Formula & Space group & Theory & Formation energy from the elements [eV atom⁻¹] & experimental value \\
\hline
tetragonal CuIn2P5 & I-4, tetragonal & r²SCAN & -0.19 & - \\
C15 RbBi2 & - & r²SCAN+rVV10 & -0.38 & - \\
BaAgSn & P63/mmc & r²SCAN+rVV10 & -0.52 & - \\
orthorhombic La2Hf3O9 & Pmc21, orthorhombic & r²SCAN & -3.78 & - \\
RbKCu2H4 & Imm2 & r²SCAN & -0.20 & - \\
orthorhombic Mo2CoB2 & Immm, orthorhombic & r²SCAN & -0.46 & - \\
CrB-type HfPt & - & r²SCAN & -1.22 & formation enthalpy = -226 kJ/mol (experimental value quoted from Gachon et al.) \\
trigonal SrHgBiH & P3m1, trigonal & r²SCAN & -0.47 & - \\
orthorhombic YSn & Pnma, orthorhombic & r²SCAN & -0.78 & - \\
orthorhombic RbAuSe & Pmma, orthorhombic & r²SCAN+rVV10 & -0.81 & - \\
tetragonal RbIrSi & P4/nmm, tetragonal & vdW-DF3-opt2 & -0.38 & - \\
ThRhP & P63/mmc & r²SCAN & -1.45 & - \\
rhombohedral Li3AlCl6 & R3, rhombohedral & r²SCAN+rVV10 & -1.98 & - \\
tetragonal ordered K0.5Na0.5Cl & I41/amd, tetragonal & r²SCAN+rVV10 & -2.19 & - \\
tetragonal Rh5Sn7 & I4mm, tetragonal & r²SCAN & -0.45 & - \\
hafnium indium carbide MAX phase & - & r²SCAN & -0.83 & - \\